DFT results

When Cs2K2Na4Te3Se [Pm] is calculated with evGW0@r2SCAN, the computed E_gap is 3.5 eV.
When the (100) surface of orthorhombic TlO4Cl [Pnma] (9.3 Å film) is calculated with HSE, the computed E_gap is 6.2 eV.
When CuAlBr4 [C2] is calculated with evGW0@r2SCAN, the computed E_gap is 4.7 eV. Experiment gives CuAlBr4 (P-42c) an optical gap of 4.39 eV (powder, diffuse reflectance onset).
We ran SG4 on the (110) surface of pyrite-type PbO2 [Pa-3] (3.8 Å film) and found that its computed E_gap is 0.9 eV. Experiment gives bulk PbO2 (β, P42/mnm) an optical gap of 1.7 eV.
We ran GGA-PBEsol on the (010) surface of CaMg5Cu2 [Immm] (8.2 Å film) and found that its computed E_gap is 0.0 eV.
We ran HSE on intermetallic Ta2NbGa2 [P4/mbm] and found that its computed E_gap is 0.0 eV.
We ran r2SCAN+SOC on intermetallic VIr5 [Cmmm] and found that its computed E_gap is 0.0 eV.
We ran HSE on the (110) surface of MoAl [Fd-3m] (4.4 Å film) and found that its computed E_gap is 0.0 eV.
When Cd4ZnSe2Te3 [R3m] is calculated with HSE12, the computed E_gap is 1.4 eV.
We ran HSE on the (001) surface of tantalum vanadium silicide (TaV2Si6) [C222] (12.8 Å thick film) and found that its computed E_gap is 0.0 eV.
We ran vdW-DF2 on barium tin osmium oxide (BaSnOsO6) [C2] and found that its computed E_gap is 0.0 eV.
When the (100) surface of BaScSi [P4/nmm] (4.8 Å film) is calculated with GGA-PBEsol, the computed E_gap is 0.0 eV.
We ran HSE on the (010) surface of intermetallic MnPt6Zn5 [Cmmm] (18.1 Å thick film) (remark: not the ground state) and found that its computed E_gap is 0.0 eV.
When the (001) surface of K2NiF4-type dicalcium silicate (17.4 Å thick film) is calculated with HSE, the computed E_gap is 4.1 eV.
We ran HSE on the (101) surface of intermetallic Hf4Ru5Sn [P4/mmm] (9.5 Å thick film) and found that its computed E_gap is 0.0 eV.
We ran LAK on LaRh3In4 [Im-3m] and found that its computed E_gap is 0.0 eV.
When the (001) surface of α-cristobalite silica [P41212] (5.3 Å thick film) is calculated with GW (G0W0 from r2SCAN), the computed E_gap is 7.7 eV. As measured, bulk SiO2 (phase not stated) has a band gap of 9.0 eV (300 K).
We ran HSE on the (10-10) surface of La3PdSn3Ge2 [P-62m] (19.8 Å film) and found that its computed E_gap is 0.0 eV.
When the (100) surface of intermetallic Co5Pt2 [C2/m] (8.0 Å thick film) is calculated with GGA-PBEsol, the computed E_gap is 0.0 eV.
We ran HSE12 on intermetallic Ti5WRu4 [P4/mmm] and found that its computed E_gap is 0.0 eV.
We ran N12 on the (001) surface of NbVSi [Pnma] (3.9 Å film) and found that its computed E_gap is 0.0 eV.
We ran HSE on intermetallic VW3 [Fm-3m] and found that its computed E_gap is 0.0 eV.
We ran HSE on the (0001) surface of intermetallic Ni6ZnGa8 [R-3] (9.7 Å thick film) and found that its computed E_gap is 0.0 eV.
When the (001) surface of rock-salt thorium monocarbide [Fm-3m] (5.3 Å thick film) is calculated with HSE, the computed E_gap is 0.0 eV. Experimentally, bulk ThC (Fm-3m) has a band gap of 0 eV (a metal, no gap).
We ran r²SCAN on the (10-10) surface of VGaO3 [P63/mmc] (10.9 Å film) (remark: doubtful) and found that its computed E_gap is 0.6 eV.
We ran HISS on potassium gallium hydride (KGaH2) [Cmcm] and found that its computed E_gap is 2.1 eV.
We ran MS0 on BaSrPdAg3Ga4 [I212121] and found that its computed E_gap is 0.0 eV.
When the (001) surface of intermetallic Y3Cu2Zn4 [C2/m] (7.6 Å thick film) is calculated with GGA-PBEsol, the computed E_gap is 0.0 eV.
When the (10-10) surface of intermetallic Sc3RhIn3Sn2 [P-62m] (6.3 Å thick film) is calculated with HISS, the computed E_gap is 0.0 eV.
We ran HSE on a sheet of nickel disulfide [P21/c] (4 ML) and found that its computed E_gap is 1.7 eV. Experimentally, bulk NiS2 (pyrite, Pa-3) has a band gap of 0.3 eV.
We ran HSE06+D3(BJ) on a sheet of ThNAt [P4/nmm] (3 ML) and found that its computed E_gap is 3.6 eV.
When the (10-10) surface of Fe7Co2 [P-3m1] (3.4 Å film) is calculated with HSE03, the computed E_gap is 0.0 eV.